{"formula": "Ag2ZnSnSTe3", "sg": "Cm", "xc": "DFT (PBEsol)", "cell volume per atom [Å3/atom]": 28.7}
{"formula": "CaNiAuSi2", "sg": "I-4m2", "xc": "hybrid DFT (HSE06)", "cell volume per atom [Å3/atom]": 17.0}
{"formula": "In3Al2AsSb4", "sg": "R3m", "case": "biaxially strained by -1.5% in the (0001) plane", "xc": "r²SCAN+D4", "cell volume per atom [Å3/atom]": 30.5}
{"formula": "NbTaWMo", "sg": "Pmmm", "xc": "rSCAN", "cell volume per atom [Å3/atom]": 16.7}
{"formula": "Fr2CuAgTiS4", "sg": "C222", "case": "under uniaxial strain of +1% in the [010] direction", "xc": "PET-MAD-S 1.6+D3(BJ) (machine-learned potential)", "cell volume per atom [Å3/atom]": 27.2}
{"formula": "Si7C", "sg": "I-42m", "case": "at 10 GPa", "xc": "PET-OMat-S (machine-learned potential)", "cell volume per atom [Å3/atom]": 16.0}
{"formula": "Ti4As5", "sg": "I4/m", "xc": "DFT (PBEsol)", "cell volume per atom [Å3/atom]": 17.8}
{"formula": "InTaO4", "sg": "Cmmm", "xc": "DFT (r2SCAN)", "cell volume per atom [Å3/atom]": 12.4, "lab value": "InTaO4 (P2/c): volume 11.98 Å³/atom (diffraction)"}